PBEsol gives an As-for-P substitution (4-fold site) in UCuP₂ (I4/mmm) (25% As) a N(E) within ~0.4 eV of E_F of 1.379 states/eV per atom, a spin polarization ratio near the Fermi energy of 57.02 %, a cell spin magnetic moment of 3.151 μ_B and a highest spin moment of any atom of 1.375 μ_B.

In experiments on undoped AgAlS2 (chalcopyrite, I-42d), the band gap is 3.13 eV. HSE06 predicts that a Cl-for-S substitution (site 2 of 2) in AgAlS₂ (Pna2₁) (1 in 16) has a calculated largest energy gap near the Fermi level of 3.074 eV and a calculated E_gap (HOMO-LUMO) of 0.000 eV.

HISS predicts that Hf2TiSnS8 (C2/m) has a calculated band-gap energy of 1.6 eV.

HSE06 predicts that the CsLaSTe (112̄0) surface (R3m) (8.9 Å film) has a calculated minimum direct energy gap of 2.735 eV.

r2SCAN predicts that the SrTiO₃ (100) surface (P2₁/m) (16.1 Å film) has an avg. NN distance r_NN of 1.950 Å, a film thickness measured between the outermost atomic centers of 14.91 Å and a shortest interatomic distance of 1.720 Å.

optPBE-vdW gives the (100) surface of Y2Cr2CSi2 (C2/m) (12.8 Å film) a work function of 3.8 eV.

PBEsol predicts that Ni₂AuAgPb₄ (P2/m) has a cell volume per atom of 21 Å³ per atom.

r2SCAN predicts that Ge5Si3C2 (Imm2) has a cell volume per atom of 17 Å³ per atom.

r2SCAN gives YZn₄Ga (Cmmm) a cell volume per atom of 17 Å³ per atom.

vdW-DF3-opt2 predicts that neutral antisite Sc on the Zn sublattice in Sc₂HfZn₆ (P6/mmm) (27-atom cell, from the pure elements) (remark: doubtful: it includes the strain energy of another functional's geometry) has an E_f of 1.2 eV.

r2SCAN gives an As-for-Te substitution in Y₄GeBi₂Te (P2/m) (1 in 4) a substitutional energy of 0.0 eV.

vdW-DF2 gives the neutral Cs vacancy in Cs₂MoF₆ (P3̄m1) (27-atom cell) a cell spin magnetic moment of 5 μ_B and a highest spin moment of any atom of 1.315 μ_B.

r2SCAN predicts that the CsAlTe₂ (101) surface (I4/mcm) (13.9 Å film) has an electron affinity χ of 2.2 eV.

r2SCAN gives a Sn-for-Ga substitution (next to 4 Sb) in Ga₅PSb₄ (I4̄) (1 in 20) (remark: doubtful) a substitutional energy of 1.1 eV.

HSE06 predicts that TaNbSi₃C₅ (P3m1) has a N(E) within ~0.4 eV of E_F of 0.236 states/eV per atom.

HISS gives the Sc₅Ru₄Ga (101) surface (P4/mmm) (9.4 Å film) a calculated band-gap energy of 0.0 eV.

When BaSrTa2N2O4 (alloy, Pm-3m) is measured, the band gap is 1.95 eV (diffuse reflectance). SOGGA11-X predicts that BaSrTa₂N₂O₄ (Cm) has a calculated band-gap energy of 3.2 eV.

PBEsol gives an As-for-P substitution in Ni₅InP (P4/mmm) (1 in 4) a substitutional energy of 1.2 eV.

rev-vdW-DF2 gives the beta-Nb₂C (101̄0) surface (10.9 Å film) a N(E) within ~0.2 eV of E_F of 0.588 states/eV per atom.

PBEsol+DMFT predicts that NiAuIn₂ (P3̄m1) has a largest persistent d-electron local moment in the paramagnet of 0.056 μ_B, a largest unscreened (instantaneous) d-shell local moment of 0.949 μ_B and an effective mass enhancement of 1.115.

HSE06 predicts that a Cu-for-Au substitution in Ca₂Pd₃AuSi₄ (P4̄m2) (1 in 4) has a substitutional energy of 0.2 eV.

LDA predicts that a Ba-for-K substitution in Cs₂KRhF₆ (Fm3̄m) (1 in 4) (remark: doubtful: it includes the strain energy of another functional's geometry) has a substitutional energy of -0.8 eV.

optB88-vdW gives BiTe₂ (C2/m) a calculated largest energy gap near the Fermi level of 0.363 eV and a calculated E_gap (HOMO-LUMO) of 0.363 eV.

SevenNet-0 (machine-learned potential) predicts that Ta₃Ir₅ (Pbam) has a Debye temperature derived from elastic moduli of 167.5 K.

LDA predicts that the CoCrP₂ (001) surface (P2₁/m) (17.3 Å film) has a work function of 5.4 eV.

HSE06 predicts that Sr₂Ag₄TeS₃ (Amm2) (remark: doubtful: the cell and its end members may not have kept one structure) has an energy relative to the composition-weighted average of SrAg₂Te₂ and SrAg₂S₂ in their I4/mmm forms of 24.57 meV atom⁻¹.

PBEsol gives neutral antisite Zn on the Cd sublattice in a sheet of CdZn₂Se₃ (36-atom cell) an electron affinity χ of 3.8 eV.

HSE06 predicts that the LaRuFeP₂ (100) surface (I4̄m2) (3.9 Å film) (remark: doubtful) has a N(E) within ~0.2 eV of E_F of 0.198 states/eV per atom.

r2SCAN+rVV10 predicts that a neutral Pt vacancy (site 3 of 5) in FePt12In3 (P4/mmm) (32-atom cell) has a N(E) within ~0.4 eV of E_F of 0.629 states/eV per atom, a spin polarization ratio near the Fermi energy of 3.16 %, a cell spin magnetic moment of 9.775 μ_B and a highest spin moment of any atom of 3.610 μ_B.

r2SCAN+SOC predicts that the YbPt₂B (112̄0) surface (P6₂22) (6.2 Å film) (remark: doubtful: it includes the strain energy of another functional's geometry) has a surface energy of 1.8 J/m².

Experiment gives CdSe (α, P63mc) a band gap of 1.74 eV (298 K). PBEsol predicts that CdSe (R3m) has a calculated largest energy gap near the Fermi level of 0.517 eV and a calculated E_gap (HOMO-LUMO) of 0.517 eV.

HSE03+SOC gives the AuAsTe (010) surface (Cm) (4.0 Å film) (remark: doubtful: it includes the strain energy of another functional's geometry) a surface energy of 0.2 J/m².